## KMnWF6 in R3
r²SCAN+U results
E<sub>f</sub>: -2.79 eV atom⁻¹

## ScSI in P6<sub>3</sub>mc, #186
DFT-PBE results
computed min. direct gap: 2.33 eV

## TiNbZn<sub>6</sub> in Fm-3m, #225
DFT-r2SCAN results
E<sub>f</sub>: -0.22 eV atom⁻¹

## Zr<sub>2</sub>Se in P6<sub>3</sub>/mmc, #194, nonmagnetic calculation
DFT-PBE results
mass density: 6.70 g/cm3
cohesion energy: 5.83 eV atom⁻¹
total DOS at the Fermi energy: 0.91 per eV per atom

## YH2S2I in P21/m
DFT-HSE06 results
computed band gap: 3.15 eV

## ScPdSi in Pnma
DFT-r2SCAN results
elastic shear modulus: 52 GPa
Young's modulus: 139 GPa

## Pd3Ge in Pnma
DFT-r2SCAN results
mass density: 10.74 g/cm3
E<sub>hull</sub> (compound itself excluded from the hull): -9 meV/atom
cohesion energy: 4.48 eV atom⁻¹
total DOS at the Fermi energy: 0.19 per eV per atom

## beryllium sulfate (BeSO<sub>4</sub>) in Pc, #7
DFT-PBE results
volume per atom: 12.2 Å³/atom
lab value: BeSO4 (I-4): volume 11.59 Å³/atom (diffraction)

## YMgScO<sub>4</sub> in Cmc2<sub>1</sub>, #36
DFT-PBE results
magnetic moment per atom: 0.00 μB per atom

## Hf<sub>3</sub>Nb<sub>2</sub>GaSn<sub>3</sub> in P6<sub>3</sub>/mcm, #193
DFT-r2SCAN results
E<sub>f</sub>: -0.49 eV atom⁻¹

## Nb<sub>2</sub>Ni<sub>3</sub>Si in P6<sub>3</sub>/mmc, #194
DFT-r2SCAN results
elastic shear modulus: 118 GPa
Young's modulus: 302 GPa

## CsMgBi in P4/nmm, #129
DFT-HSE06 results
computed band gap: 1.13 eV

## ordered CaSn<sub>2.5</sub>Ge<sub>0.5</sub> in P4/mmm, #123
DFT-r2SCAN results
volume per atom: 25.5 Å³/atom

## LiSc<sub>3</sub>Al<sub>3</sub>Si<sub>2</sub> in Amm2, #38
DFT-PBE results
volume per atom: 17.7 Å³/atom

## CsLiHfO<sub>3</sub> in Cmcm, #63
DFT-HSE06 results
computed band gap: 5.99 eV

## ferroelectric tin thiohypodiphosphate
r²SCAN+rVV10 results
computed band gap: 2.14 eV

## LuAgF<sub>4</sub> in P-1, #2
DFT-HSE06 results
volume per atom: 12.8 Å³/atom

## lanthanum manganite (LaMnO<sub>3</sub>) in Pnma, #62
r²SCAN+U results
highest magnetic moment on any atom: 3.51 μB
magnetic polarization J: 0.77 T
Fermi-level spin polarization magnitude: 100 %
energy of the lowest non-ferromagnetic order relative to the ferromagnetic state: 93 meV per magnetic atom
lab value: ordered moment 3.7 μB (orthorhombic, for Mn, 4.2 K)

## barium tetrafluorostannate in P4/nmm
optB86b-vdW results
volume per atom: 17.2 Å³/atom

## ordered KMg<sub>0.5</sub>Zn<sub>0.5</sub>Sb in P-4m2, #115
rev-vdW-DF2 results
magnetic moment per atom: 0.00 μB per atom

## Eu3(PO4)2 in R-3m
r²SCAN+U, with Eu²⁺ and U = 5 eV results
energy position of the first unoccupied 4f state from r²SCAN+U: 13.1 eV
position of the highest occupied 4f level (r2SCAN+U): 2.7 eV

## Han purple (BaCuSi<sub>2</sub>O<sub>6</sub>) in P4/mmm, #123
r²SCAN+rVV10 results
elastic shear modulus: 26.4 GPa
Young's modulus: 72.4 GPa

## tantala (Ta<sub>2</sub>O<sub>5</sub>) in I-4m2, #119
DFT-r2SCAN results
r2SCAN electronic dielectric constant: 4.68
lab value: Ta2O5 (phase not stated): electronic permittivity 4.84 (refractive index squared)

## Sc<sub>2</sub>V<sub>3</sub>F<sub>15</sub> in Pmm2, #25
r²SCAN+U results
computed band gap: 1.68 eV

## K<sub>5</sub>ZnAs<sub>2</sub>Br in P3m1, #156
DFT-r2SCAN results
computed band gap: 1.13 eV

## TlLu<sub>6</sub>Sc<sub>5</sub>O<sub>18</sub> in Pc, #7
DFT-HSE06 results
magnetic moment per atom: 0.00 μB per atom

## cubic YHO in F-43m
DFT-r2SCAN results
elastic shear modulus: 80 GPa
Young's modulus: 200 GPa

## LaMg<sub>2</sub>OsO<sub>6</sub> in R-3, #148
the learned potential PET-MAD, at its own relaxed structure and not DFT's results
volume after relaxation with a machine learning potential: 13.14 Å³/atom
ML-potential energy of formation for structures optimised with the same potential: -2.426 eV atom⁻¹
MLIP energy above competing phases (MLIP-relaxed structures): 149 meV/atom

## FeCl2 in C2/m
r²SCAN+U+rVV10 results
mass density: 3.25 g/cm3
E<sub>hull</sub> (compound itself excluded from the hull): -260 meV/atom
lab value: FeCl2 (lawrencite, R-3m): density 3.212 g/cm³ (298 K, X-ray diffraction)

## YRh<sub>2</sub>Ge<sub>2</sub> in I4/mmm, #139
DFT-PBE results
mass density: 8.23 g/cm3
E<sub>hull</sub> (compound itself excluded from the hull): -25 meV/atom
cohesion energy: 5.51 eV atom⁻¹
total DOS at the Fermi energy: 0.54 per eV per atom

## Li<sub>3</sub>ZnH<sub>5</sub> in I4/mcm, #140
DFT-PBE results
volume per atom: 9.1 Å³/atom

## IrPSe in P213
an optimally tuned hybrid with spin-orbit coupling results
computed band gap: 1.84 eV